Computed values

IrPt (Pm-3m) by GGA-PBE -> density of electronic states g(E) within roughly 0.2 eV on either side of the Fermi level 1.539 states/eV per atom, average electron speed at the Fermi level 3.578 10⁵ m/s
cubic LaAlO3 (Pm-3m), +0.8% uniaxial strain along [111] by HSE06@PBE -> computed energy gap 5.13 eV [lab value: unstrained LaAlO3 (phase not stated): band gap = 5.8 eV]
wurtzite copper(I) iodide, uniaxial strain ε = +0.8% along [0001] by MACE-MPA-0+D3(BJ) (machine-learned potential) -> volume per atom 26.7 A^3/atom [lab value: unstrained CuI (P63mc): volume = 28.51 Å³/atom (diffraction)]
ordered In0.5Al0.5Sb (P3m1) by GGA-PBEsol -> frequency of the lowest Γ-point optical mode (negative values denote imaginary frequencies) 34.92 cm-1